ordered InGa0.5Al0.5O3 (#146); HSE06; theoretical lowest direct bandgap: 3.864 eV
Ru-Ni compound RuNi3 (#59), shear strain of +3.38% between the [001] and [100] directions; LDA (VWN); electronic DOS in a window of about ±0.2 eV centered on the Fermi energy: 1.789 states/eV per atom
MgCdNi4O8 (F-43m); LDA; electronic DOS in a window of about ±0.4 eV centered on the Fermi energy: 0.616 states/eV per atom; spin polarization near the Fermi level: 50.40 %; largest on-site spin moment: 0.597 μ_B
indium gallium phosphide (InGa2P3) (#8), [100] axis strained uniaxially by +2.25%; LDA; mean atomic volume: 22 Å3/atom
ordered Hf0.25Zr0.25Ti0.5O2 (#8), shear strain of +1.12% between the [010] and [100] directions; GLLB-SC (remark: doubtful); hole effective mass (harmonic mean over directions): 6.235 m0
alpha-PbO2-type germania (#60); PBE; mean atomic volume: 10 Å3/atom [measured: GeO2 (P42/mnm): volume = 9.23 Å³/atom (diffraction)]
lanthanum ruthenium silicide (LaRu3Si2) (#191), [0001] axis strained uniaxially by +1.5%; MACE-MPA-0 (machine-learned potential); lowest zone-centre optic mode frequency (negative when imaginary): 59.33 cm⁻¹
BiGeSb3Te7 (#156); HSE06@PBE (remark: doubtful: the step to a band edge, which was taken from another method's bands, may not hold here); theoretical lowest direct bandgap: 0.402 eV